{"formula": "Se", "sg": "C2221", "case": "-3% uniaxial strain along [010]", "xc": "TASK", "remark": "doubtful", "electron effective mass [electron masses]": 0.79}
{"formula": "CoAg7", "sg": "Fm-3m", "case": "on the lattice of CoPd7", "xc": "GGA-PBEsol", "mean distance to the nearest neighbour [Å]": 2.717, "mean distance from the Ag site to its 12 nearest neighbours [Å]": 2.717}
{"formula": "P4S9 (tetraphosphorus nonasulfide)", "sg": "P21/c", "case": "+1% [100] uniaxial strain", "xc": "r²SCAN+D3(BJ)", "volume [Å³ per atom]": 25.0, "measured": "unstrained P4S9 (P21/c): volume = 25.03 Å³/atom (diffraction)"}
{"formula": "Br4Fr3K", "sg": "Cmmm", "case": "+1.5% [010] uniaxial strain", "xc": "v2-sregTM", "calculated band gap [eV]": 3.83}
{"formula": "Ge3S2Sn3Te4", "sg": "Pm", "xc": "GGA-PBEsol", "remark": "doubtful: the gap is so narrow that the bands may be crossed or inverted", "calculated band gap [eV]": 0.04}
{"formula": "HfIrSb", "sg": "P4/nmm", "xc": "r²SCAN+SOC", "remark": "doubtful: it includes the strain energy of another functional's geometry", "energy relative to the F-43m order [meV/atom]": 354.6}
{"formula": "Ni3Si4Ti2", "sg": "P-3m1", "xc": "RPA@r²SCAN", "formation energy [eV per atom]": -0.30}
{"formula": "Ba2HfO9SrZr2", "sg": "P-3m1", "xc": "GGA-PBEsol", "volume [Å³ per atom]": 14.3}
{"formula": "Co6Hf2Sc3Ta", "sg": "Cmmm", "case": "constrained to the Sc3Hf2TaIr6 lattice", "xc": "r²SCAN", "density of states within about 0.4 eV of the Fermi level [states/eV per atom]": 0.446, "spin polarisation near the Fermi level [%]": 45.26, "shear modulus (Hill average) [GPa]": 63.81, "Young's modulus (Hill average) [GPa]": 155.1, "largest spin moment on one atom [μB]": 1.382, "Poisson's ratio (Hill average)": 0.215}
{"formula": "C10H5Cl2NO2", "sg": "P-1", "xc": "HSE06+D3", "calculated band gap [eV]": 3.91}
{"formula": "AlIrTaTc", "sg": "P42/mmc", "xc": "GGA-PBEsol", "volume [Å³ per atom]": 14.7}
{"formula": "GePdS3", "sg": "C2/m", "xc": "rev-vdW-DF2", "formation energy [eV per atom]": -0.44}
{"formula": "NiAs-type BeTe", "sg": "P63/mmc", "case": "at 5 GPa", "xc": "HSE03", "density of states within about 0.2 eV of the Fermi level [states/eV per atom]": 0.114}
{"formula": "AgAl6CuNi2", "sg": "P3m1", "case": "[0001], [11-20] shear strain component = +3%", "xc": "MACE-MPA-0 (machine-learned potential)", "energy relative to the unstrained cell [meV/atom]": 2.515, "shear stress [GPa]": 1.785}
{"formula": "CoNi3PtGe", "sg": "P3m1", "case": "on the lattice of CoNi3SiGe", "xc": "GGA-PBEsol", "calculated band gap [eV]": 0.00}
{"formula": "LiNaS2Zn", "sg": "P3m1", "case": "constrained to the NaLiZnSe2 lattice", "xc": "TASK", "remark": "doubtful", "hole mass (harmonic mean over directions) [m_e]": 1.033}